First-principles data

We ran PET-OMAD-S (machine-learned potential) on 4H-ZnS [P63mc] (+0.8% uniaxial strain along [0001]) and found that its Tr(κL)/3 at 300 K is 36.06 W/m·K, its basal-plane (⊥ c) lattice thermal conductivity at T = 300 K is 36.99 W/m·K, its κph ∥ c at 300 K is 34.19 W/m·K and its average κL at 300 K (isotopically pure) is 40.43 W/m·K. Experimentally, unstrained ZnS (F-43m) has a thermal conductivity of 27 W/(m K) (300 K). Experimentally, unstrained ZnS (phase not stated) has a thermal conductivity of 27 W/(m K) (polycrystal, CVD, multispectral grade). Experimentally, unstrained ZnS (wurtzite, P63mc) has a thermal conductivity of 27 W/(m K) (in the basal plane).